Computed values

Formula, Symmetry, Method, Result, lab value
Be2C, Fm-3m, vdW-DF2, a 4.346 Å, a = 4.34 Å (CaF2 type)
Cs2HgSn3S8, P2_12_12_1, vdW-DF3-opt2, a 7.670 Å; b lattice parameter 12.097 Å; c-axis lattice parameter 18.032 Å, "a = 7.667, b = 12.341, c = 17.901 Å (293 K, diffraction, on the paper's own axes)"
NbI5 (niobium(V) iodide), P-1, revPBE+D3, a 6.872 Å; b lattice parameter 7.462 Å; c-axis lattice parameter 10.146 Å; interaxial angle alpha 108.91 deg; interaxial angle β 90.72 deg; lattice angle γ 116.46 deg, "a = 7.591, b = 10.322, c = 6.977 Å (X-ray diffraction, on the paper's own axes)"
orthorhombic lithium gallium disulfide, -, LDA, a 6.428 Å; b lattice parameter 7.714 Å; c-axis lattice parameter 6.136 Å, "a = 6.519, b = 7.872, c = 6.238 Å (diffraction, on the paper's own axes)"
L12 HfRh3, -, r²SCAN+D3, a 3.899 Å, a = 3.912 Å (Cu3Au type)
YNiAl2, Cmcm, r²SCAN, a 4.025 Å; b lattice parameter 10.311 Å; c-axis lattice parameter 6.827 Å, -
bcc metallic lithium, -, rev-vdW-DF2, a 3.430 Å, a = 3.49 Å (bcc)
marcasite-type osmium diphosphide, -, revTPSS, a 5.100 Å; b lattice parameter 5.899 Å; c-axis lattice parameter 2.901 Å, "a = 5.101, b = 5.902, c = 2.918 Å (on the paper's own axes)"
Ba2GdInSe5, Cmc2_1, PBE0, a 4.295 Å; b lattice parameter 19.076 Å; c-axis lattice parameter 13.430 Å, "a = 4.269, b = 18.79, c = 13.269 Å (153 K, diffraction, on the paper's own axes)"
rhombohedral B4C, R-3m, r²SCAN+D4, a 5.620 Å; c-axis lattice parameter 12.048 Å, "a = 5.631, c = 12.144 Å (rhombohedral)"
Hg2SO4 (mercurous sulphate), P2/c, vdW-DF-cx, a 6.277 Å; b lattice parameter 4.466 Å; c-axis lattice parameter 8.468 Å; interaxial angle β 92.34 deg, "a = 6.277, b = 4.429, c = 8.36 Å (single crystal, 295 K, single-crystal X-ray diffraction, on the paper's own axes)"
wulfenite (PbMoO4), I41/a, LAK, a 5.511 Å; c-axis lattice parameter 12.254 Å, "a = 5.41, c = 12.08 Å"
orthorhombic alpha-cuprous thiocyanate, -, vdW-DF2, a 6.889 Å; b lattice parameter 11.224 Å; c-axis lattice parameter 7.497 Å, "a = 6.662, b = 10.994, c = 7.224 Å (diffraction, on the paper's own axes)"
α-disodium tetraborate, P-1, r²SCAN+D4, a 6.488 Å; b lattice parameter 8.557 Å; c-axis lattice parameter 10.405 Å; interaxial angle alpha 93.30 deg; interaxial angle β 94.87 deg; lattice angle γ 90.50 deg, -
Ba5(BO3)3F, Pnma, SCAN, a 7.609 Å; b lattice parameter 14.791 Å; c-axis lattice parameter 10.283 Å, "a = 7.608, b = 14.83, c = 10.287 Å (293 K, diffraction, on the paper's own axes)"
chalcopyrite cadmium tin diarsenide, -, r²SCAN+rVV10, a 6.116 Å; c-axis lattice parameter 11.964 Å, a = 6.093 Å